DFT results

When MoBO4 in I41/amd, #141 is calculated with r2SCAN+U, the B<sub>0</sub> is 258 GPa.

We ran r2SCAN+rVV10 on KSbSeS in Cc and found that its density is 3.62 g/cm3, its energy relative to competing phases is 17 meV/atom and its cohesive energy is 3.20 eV atom⁻¹.

We ran r2SCAN+U on GdTiMoO<sub>6</sub> in Pna2<sub>1</sub> and found that its computed minimum direct band gap is 1.18 eV.

Measurements on Y2Si2O7 (C2/m) find a shear modulus of 65 GPa. Measurements on Y2Si2O7 (beta (type C), C2/m) find a Young's modulus of 188 GPa (ceramic, 300 K, nanoindentation). When Y<sub>2</sub>Si<sub>2</sub>O<sub>7</sub> (yttrium disilicate) in P2<sub>1</sub>/m is calculated with DFT (r2SCAN), the modulus of elasticity in shear is 63 GPa and the elastic modulus (E) is 160 GPa.

We ran DFT (r2SCAN) on the (110) surface of HgGaAlGeAs4 in P-421m and found that its surface energy σ is 0.6 J m-2.

We ran DFT (r2SCAN) on HfTiTa<sub>3</sub>Nb<sub>3</sub> in R-3m and found that its density is 11.89 g/cm3, its energy relative to competing phases is 69 meV/atom, its cohesive energy is 6.69 eV atom⁻¹ and its N(E<sub>F</sub>) is 1.45 per eV per atom.

When Na<sub>8</sub>Pd<sub>4</sub>TeS<sub>7</sub> in Pm is calculated with HSE06 with spin-orbit coupling, the overall uniaxial spin fraction at the valence band maximum in HSE06 is 98 %, the valley splitting at the valence band maximum (HSE06) is 0.000 meV and the HSE06 Rashba fraction of the VBM spin texture is 50 %.

When LiLuTi<sub>2</sub>O<sub>6</sub> in Pmc2<sub>1</sub> (wavelength: 589) is calculated with hybrid DFT (HSE06), the HSE06 refractive index at 589 nm is 2.17 and the Δn at 589 nm (HSE06 bands) is 0.076.

We ran DFT (r2SCAN) on ZnAl4P4S in P3m1 (temperature: 300, grain: 20) and found that its κ<sub>L</sub> along the highest-κ direction at 300 K (r2SCAN, BTE) is 33.65 W/(m K), its isotopically pure average lattice thermal conductivity at 300 K (r2SCAN, BTE) is 27.93 W/(m K), its proportion of heat-carrying phonon scattering due to four-phonon interactions in an r2SCAN BTE calculation at 300 K is 9.9 %, its Λ at κ<sub>cum</sub>/κ<sub>L</sub> = 0.5 (r2SCAN phonon BTE, 300 K) is 93.1 nm, its κ<sub>ph</sub>,a (300 K, r2SCAN BTE) is 33.65 W/(m K) and its BTE-calculated b-direction phonon thermal conductivity κ<sub>ph</sub> at 300 K in r2SCAN is 33.65 W/(m K).

We ran DFT (r2SCAN) on InSi2P in P21 and found that its r2SCAN high-frequency relative permittivity is 12.26.

When the Mg<sub>4</sub>Be<sub>16</sub>Se<sub>17</sub>S<sub>3</sub>(101) surface in P-4m2 is calculated with r2SCAN+rVV10, the surface energy σ is 0.8 J m-2.

When Na<sub>4</sub>Zn<sub>3</sub>V<sub>3</sub>O<sub>12</sub>Cl in R3c is calculated with hybrid DFT (HSE06), the computed minimum direct band gap is 4.95 eV.

When BeZnC in F-43m is calculated with hybrid DFT (HSE06), the min[E<sub>CB2</sub>(k) − E<sub>CB1</sub>(k)] for k near the CBM (HSE06, up to 5 eV) is 2.38 eV.

When La<sub>2</sub>Lu<sub>6</sub>Ga in I4/mmm is calculated with DFT (r2SCAN), the E<sub>f</sub> is -0.1 eV atom⁻¹.

When BaGaN in P4/nmm is calculated with DFT (r2SCAN), the reflectance difference between polarizations at 633 nm is 6 points, the mean imaginary relative permittivity ε″ due to interband transitions in the 800–2500 nm range is 9.2, the volume-normalized absorption cross-section of a small spherical particle in water, averaged over λ = 700–1350 nm is 10.3 μm² per μm³ and the volume-normalized absorption cross-section of a small spherical particle in water, averaged over λ = 400–700 nm is 18.9 μm² per μm³.

When FeAl (iron monoaluminide) in P4/mmm (double counting: fixed, kelvin: 600) is calculated with r2SCAN+DMFT at 600 K with a fixed double counting, the magnetic-ion character at the poorer band edge in DMFT, set to 0 if gapless or if a wide band determines the gap is 0.00 %.